Calculated properties

[PBEsol] TiCo2Cu (No. 156): lattice constant a = 2.540 Å, lattice constant c = 8.485 Å, density = 8.031 g/cm³, mean distance to the nearest neighbour = 2.462 Å
[PBE] GaIn2AsSb2 (P3m1): volume = 32.1 Å³/atom
[PBEsol] α-PbF2, (010)-plane biaxial strain: +1%: longest distance from Pb to its first shell of neighbours = 2.627 Å, strain normal to the (010) plane = -0.787 %
[PBE] In2AsSb (P-4m2): lowest optical phonon at the zone centre (negative if imaginary) = 45.06 cm⁻¹
[LDA] rhombohedral KNbO3 (No. 160), (0001)-plane biaxial strain: +1%: volume = 12.6 Å³/atom; vs experiment: unstrained KNbO3 (P4mm): volume 12.98 Å³/atom (diffraction)
[GW (G₀W₀@PBE)] orthorhombic BaTiO3, (001)-plane biaxial strain: +1%: calculated band gap = 4.01 eV; vs experiment: unstrained BaTiO3 (perovskite, P4mm): band gap 3.3 eV (approximate)
[PBE] SnPTe3 (P21/c): mean distance from the Te site to its first shell of neighbours = 2.491 Å
[PBE+D3(BJ)] ordered AlSe0.5S0.5 (No. 160): hole mass (harmonic mean over directions) = 0.514 m_e
[GFN1-xTB (tight binding)] W3MoS2Se6 (No. 156): mean electron mass = 0.97 m_e
[rev-vdW-DF2] AsMnO3 (No. 107): density of states within about 0.4 eV of the Fermi level = 0.282 states/eV per atom, spin polarisation near the Fermi level = 78.01 %, largest spin moment on one atom = 3.933 μB
[PBE] NbMoS4, sheet: density of states within about 0.2 eV of the Fermi level = 0.365 states/eV per atom
[PBE] WNbC2 (R-3m): volume = 10.9 Å³/atom